Computed values

We ran WC on Ba₂MoWO₈ (space group I4̄, No. 82) (remark: doubtful: it includes the strain energy of another functional's geometry) and found that its ΔH_f is -2.62 eV/atom.
When TeMoO₆ (space group P4mm, No. 99) is calculated with DFT-PBEsol, the ΔH_f is -1.41 eV/atom.
We ran DFT-PBE on GaIn₃O₆ (space group Cm, No. 8) and found that its ΔH_f is -1.58 eV/atom.
We ran PET-OMat-S (machine-learned potential) on Al₃P₂As (space group P3m1, No. 156) and found that its ΔH_f is -0.57 eV/atom.
When a sheet of In₂Ga₂TeSe₃ is calculated with DFT (LDA) (remark: doubtful: it includes the strain energy of another functional's geometry), the ΔH_f is -0.39 eV/atom.
When Y₂ScAlN₄ (space group R3m, No. 160) is calculated with MACE-MPA-0 (machine-learned potential), the ΔH_f is -1.52 eV/atom.
When In₃Ga₃Sb₂As₄ (space group Cm, No. 8) is calculated with DFT-PBEsol, the ΔH_f is -0.16 eV/atom.
We ran DFT (LDA) on Si₂CGe (space group Pmn2₁, No. 31) and found that its ΔH_f is 0.16 eV/atom.
We ran r2SCAN+D3(BJ) on InAlP2 (space group Cm) (remark: doubtful: it includes the strain energy of another functional's geometry) and found that its ΔH_f is -0.53 eV/atom.
We ran PW91 on marcasite-type RuSb2 (space group Pnnm) (remark: doubtful: it includes the strain energy of another functional's geometry) and found that its ΔH_f is -0.23 eV/atom. Measurements on it find a formation enthalpy of -50.4 kJ/mol (give or take 0.016, by direct synthesis calorimetry).
We ran DFT (LDA) on GeSc₂SeTe₃ (space group Imm2, No. 44) and found that its ΔH_f is -0.93 eV/atom.
When 4H-lead(II) iodide is calculated with PBE+D3(BJ), the ΔH_f is -0.94 eV/atom. Experiment gives PbI2 (CdI2 type, P-3m1) a formation enthalpy of -41.85 kcal/mol, or -0.6049 eV/atom (298 K).